First-principles data

ordered Ga0.75Al0.25P [P3m1, No. 156]
functional: PBEsol
mean atomic volume: 20 Å^3/atom

Mo2SiGe3 [Pm]
functional: PET-OMat-S (machine-learned potential)
mean atomic volume: 16 Å^3/atom

ordered Si0.5Ge0.5 [P-6m2, No. 187], biaxial ε_∥ = -1.6%, (0001) plane
functional: MACE-MPA-0 (machine-learned potential)
mean atomic volume: 21 Å^3/atom

AsPSnZn [Pmm2, No. 25], [010] axis strained uniaxially by -1%
functional: PBE
mean atomic volume: 25 Å^3/atom

CrF2O3W [P21/m, No. 11]
functional: PBE+U
mean atomic volume: 14 Å^3/atom

L12 Ni3Ge [Pm-3m]
functional: SCAN
mean atomic volume: 11 Å^3/atom

AlBrPRb [Cc, No. 9]
functional: vdW-DF-C09
mean atomic volume: 30 Å^3/atom

antimony sulfoiodide [Pnma, No. 62], [001] axis strained uniaxially by +2.25%
functional: PET-OMAD-S+D3(BJ) (machine-learned potential)
mean atomic volume: 27 Å^3/atom
measured: unstrained SbSI (Pnma): volume = 29.49 Å³/atom (diffraction)

O6PbSr2Ti [P4/mmm, No. 123]
functional: PBE
mean atomic volume: 14 Å^3/atom

Mg2SnPCl3 [P4/mmm]
functional: PET-MAD-S 1.6 (machine-learned potential)
mean atomic volume: 23 Å^3/atom

Si3Sn [P-4m2], -1.6% biaxial strain in the (001) plane
functional: PBE
mean atomic volume: 23 Å^3/atom

α-silicon nitride
functional: MACE-MPA-0+D3(BJ) (machine-learned potential)
mean atomic volume: 10 Å^3/atom
measured: volume = 10.49 Å³/atom (diffraction)

AuNiSi4 [P4/mmm, No. 123], at 6 gigapascals
functional: PBEsol
mean atomic volume: 15 Å^3/atom

BFeNP [P-6m2, No. 187]
functional: rev-vdW-DF2
remark: not the ground state
mean atomic volume: 12 Å^3/atom

CoMnO6Sn2 [R3, No. 146]
functional: CHGNet 0.3.0 (machine-learned potential)
remark: not the ground state
mean atomic volume: 12 Å^3/atom

Au2InN [P4/mmm, No. 123]
functional: LDA
mean atomic volume: 22 Å^3/atom